DFT results

CrZrN$_2$ [P4/mmm, no. 123]; MACE-MPA-0 (machine-learned potential); Hill shear modulus: 100.8 GPa; Hill Young's modulus E$_H$: 261.9 GPa; elastic stiffness c11: 372.1 GPa; elastic stiffness c12: 170.7 GPa; elastic stiffness c13: 115.1 GPa; elastic stiffness c33: 413.3 GPa
AlGa$_3$N$_3$As [Amm2, no. 38]; PBE; ΔH$_f$: -0.28 eV/atom
AlInYN$_3$ [P$\bar{3}$m1, no. 164], P-3m1 order with 33% unlike pairs; r2SCAN; ΔH$_f$: -0.92 eV/atom
GeHf$_3$O$_8$ [C2, no. 5]; WC; m$_e$*: 0.81 m_e
ScAl3O6 [R-3]; PBEsol; m$_e$*: 2.86 m_e
MoWCr$_2$N$_4$ [P3m1, no. 156], P3m1 order with 4% unlike pairs; LDA; DOS near E$_F$ (about ±0.4 eV): 0.594 states/eV per atom
NiCo$_2$Si$_6$ [P$\bar{3}$m1, no. 164]; PBEsol; DOS near E$_F$ (about ±0.2 eV): 0.222 states/eV per atom
Sc$_4$YN$_5$ [R$\bar{3}$m, no. 166]; PET-MAD-S 1.6 (machine-learned potential); lowest q = 0 optical phonon frequency ν$_{opt}$ (minus sign if imaginary): 117.1 cm-1
ZnMgO$_2$ [Pmn2$_1$, no. 31]; PBE+D3(BJ); volume: 12.5 Å³/atom
Mn2ZrTiO6 [R3]; LAK; maximum local spin moment: 4.367 Bohr magnetons
In3PSb2 [I-4m2], +1.5% biaxial strain in the (001) plane, other dimensions held; PET-MAD-S 1.6 (machine-learned potential); lowest q = 0 optical phonon frequency ν$_{opt}$ (minus sign if imaginary): 44.07 cm-1
wurtzite GaN [P63mc]; GW (G0W0@PBE); calculated VBM–CBM gap: 3.09 eV; vs experimental value: band gap = 3.44 eV (hexagonal, 298 K)
Zn$_5$Se$_2$Te$_3$ [I$\bar{4}$m2, no. 119], -1.5% uniaxial strain along [001]; PBE; strain-induced change in total energy: 0.841 meV/atom; uniaxial stress σ (positive in tension): -0.619 GPa
ZnGeN$_2$ [P$\bar{6}$m2, no. 187]; LDA; volume: 12.3 Å³/atom; vs experimental value: ZnGeN2 (Pna21): volume = 11.40 Å³/atom (diffraction)
PtFe$_2$Os [P4/mmm, no. 123]; PBEsol; volume: 12.9 Å³/atom
HgSe$_2$ [Pa$\bar{3}$, no. 205]; PBEsol; ρ: 7.886 g/cm³; average distance from each atom to its closest neighbor: 2.525 Å; cell length a: 6.709 Å; avg. NN distance at the Hg site (6 neighbors): 2.841 Å
Hg$_3$Sr$_3$As$_2$P [P$\bar{6}$, no. 174], on the lattice of Ca3Hg3As2P; PBE; DOS near E$_F$ (about ±0.2 eV): 0.367 states/eV per atom
Cu$_2$Co [I4/mmm, no. 139]; MEAM (force field) (remark: without LO-TO splitting); highest Γ-point phonon frequency: 213 cm-1
CdHgS$_2$ [P3m1, no. 156]; Stillinger-Weber (force field); volume: 25.0 Å³/atom
Si$_2$CGe [P3m1, no. 156]; rev-vdW-DF2; calculated VBM–CBM gap: 0.00 eV
Ge$_3$SiO$_8$ [C2, no. 5], -0.8% biaxial strain in the (010) plane; PBE (remark: without LO-TO splitting); highest Γ-point phonon frequency: 1026 cm-1
HfS2 [Pca21]; HSE06; calculated VBM–CBM gap: 2.02 eV; vs experimental value: HfS2 (P-3m1): band gap = 1.96 eV (indirect)
CuAuNb2Sc2 [Cm, no. 8]; PBE (remark: doubtful: it includes the strain energy of another functional's geometry); ΔH$_f$: -0.14 eV/atom
NiClI, two-dimensional crystal, +1.2% biaxial strain in its plane; HSE06 (remark: doubtful); maximum local spin moment: 1.537 Bohr magnetons
Co3Pd4Ni3 [Cm], -2.4% uniaxial strain along [100]; PBEsol; cell length a: 15.43 Å; lattice constant b: 2.634 Å; cell length c: 6.191 Å; ρ: 10.58 g/cm³; average distance from each atom to its closest neighbor: 2.479 Å; shortest bond length from Ni to its first coordination sphere: 2.418 Å
AlGaInSb$_3$ [P3m1, no. 156]; PBE; volume: 32.6 Å³/atom
CdBr$_2$, two-dimensional crystal, on the lattice of CdCl2; PBEsol; electron affinity χ: 3.63 eV
wurtzite CuCl [P6$_3$mc, no. 186], -1.5% biaxial strain in the (0001) plane; PBEsol; cell length a: 3.664 Å; cell length c: 6.299 Å; ρ: 4.490 g/cm³; average distance from each atom to its closest neighbor: 2.252 Å; shortest bond length from Cl to its first coordination sphere: 2.252 Å; longest Cl–neighbour distance in the first coordination sphere: 2.298 Å; vs experimental value: unstrained CuCl (F-43m): density = 4139 kg/m³; unstrained CuCl (wurtzite, P63mc): a = 3.91, c = 6.42 Å (298 K)
NbBiLi$_2$O$_6$ [R3, no. 146], +2% biaxial strain in the (10-10) plane, other dimensions held; PBE (remark: doubtful); m$_e$*: 0.82 m_e
InGa2AlO6 [R3], +1.5% uniaxial strain along [0001]; SevenNet-0 (machine-learned potential); strain-induced change in total energy: 1.639 meV/atom; uniaxial stress σ (positive in tension): 3.372 GPa
NbTaN [Cm, no. 8], -0.8% biaxial strain in the (001) plane; PBEsol; cell length a: 5.219 Å; lattice constant b: 9.041 Å; cell length c: 4.971 Å; ρ: 12.23 g/cm³; average distance from each atom to its closest neighbor: 2.134 Å; shortest bond length from Ta to its first coordination sphere: 2.126 Å
GaInSb$_2$ [P3m1, no. 156]; PBE; lowest q = 0 optical phonon frequency ν$_{opt}$ (minus sign if imaginary): 32.99 cm-1